With DFT (r2SCAN), we obtain for Fe2 O5 Si1 [Cmc2₁, #36] a magnetic moment of 0.00 Bohr magnetons per atom.
Calculations on Na3VO4 [I-42m] with DFT-PBE yield a theoretical energy band gap of 3.83 eV.
Calculations on a sheet of Ga8Te2Se5S with HSE06@PBE (remark: doubtful) yield a valence band maximum below the vacuum level of 5.97 eV.
With rev-vdW-DF2, we obtain for TiReSe4 [P-6m2] a formation enthalpy of -0.58 eV atom⁻¹.
With DFT (r2SCAN), we obtain for Mn1 O1 Sr1 Te1 [Cmcm, #63] (remark: doubtful: it includes the strain energy of another functional's geometry) a formation enthalpy of -1.59 eV atom⁻¹.
Calculations on GaBP2 [R3m] (+1% uniaxial strain along [0001]) with rSCAN yield a theoretical minimum direct band gap of 1.463 eV.
With TPSS, we obtain for Ir1 Pd1 Si2 [P2₁/m, #11] a density of states within about 0.2 eV of the Fermi energy of 0.236 states/eV per atom.
With PBE+U, we obtain for Co1 Gd1 Sn1 [Pnma, #62] a magnetic moment of 2.38 Bohr magnetons per atom.
With HSE06@PBE, we obtain for B2 Ga1 N2 P1 [Cm, #8] a theoretical energy band gap of 1.90 eV.
Calculations on Ba2 La1 Li1 O12 Ti4 [I4/mmm, #139] with DFT (LDA) yield a lowest zone-centre optic mode frequency (negative when imaginary) of -200.8 cm^-1.
With RPBE, we obtain for Al2 Ga1 O6 Y1 [Cm, #8] (remark: doubtful) a hole conductivity effective mass (directional harmonic mean) of 4.015 m_e.
Calculations on Nb1 Si6 Ta2 [C222, #21] with DFT (LDA) yield a density of states within about 0.2 eV of the Fermi energy of 0.376 states/eV per atom.
Calculations on MoReS4 [Pmma] (+3% uniaxial strain along [010]) with PBE+D3(BJ) yield a strain energy E_s of 5.713 meV/atom and a tension-positive uniaxial stress of 3.110 GPa.
With DFT-PBE, we obtain for HfZr3S8 [P-43m] (remark: doubtful) a hole conductivity effective mass (directional harmonic mean) of 0.674 m_e.
As measured, Y2O3 (C-type, Ia-3) has a formation enthalpy of -1905 kJ/mol. Calculations on monoclinic Y₂O₃ [C2/m, #12] with DFT-PBEsol yield a formation enthalpy of -3.67 eV atom⁻¹.
Experimentally, VSe (P63/mmc) has a volume of 16.59 Å³/atom (diffraction). With SevenNet-0 (machine-learned potential), we obtain for VSe [P63/mmc] (remark: not the ground state) a volume of 17.7 Å³/atom.
Calculations on Ca1 Cd1 S3 Zn1 [P3m1, #156] (-2% (0001) biaxial strain) with DFT-PBE yield a lowest zone-centre optic mode frequency (negative when imaginary) of 25.85 cm^-1, a direction-averaged optical dielectric constant of 5.239 and a directionally averaged long-wavelength refractive index of 2.289.
Calculations on Ge1 I3 Rb1 [Pm3̄m, #221] with r2SCAN+D3(BJ) yield a theoretical minimum direct band gap of 0.467 eV.
With DFT (LDA), we obtain for ordered Ba₀.₅Sr₀.₅HfO₃ [Fm3̄m, #225] a lowest zone-centre optic mode frequency (negative when imaginary) of -148.0 cm^-1.
Calculations on Cd5 Co2 Zr4 [P2/m, #10] with DFT-PBE yield a magnetic moment of 0.00 Bohr magnetons per atom.
With LAK, we obtain for YGaN2 [I41/amd] (on the lattice of YScN2) a theoretical energy band gap of 1.49 eV.
With hybrid DFT (HSE06), we obtain for ordered Ge₀.₂₅Si₀.₇₅ [R3m, #160] (+3% biaxial strain parallel to (0001), zero out-of-plane strain) a theoretical energy band gap of 1.10 eV.
When O3 Sc2 (Ia-3) is measured, the highest zone-centre phonon is 669 cm⁻¹ (powder, Raman). With DFT-PBE, we obtain for O3 Sc2 [P3̄m1, #164] (remark: without LO-TO splitting) a highest Γ-point phonon frequency of 536 cm^-1.
Calculations on a sheet of Mo1 Se2 with r2SCAN+rVV10 yield a CBM depth below vacuum of 3.85 eV.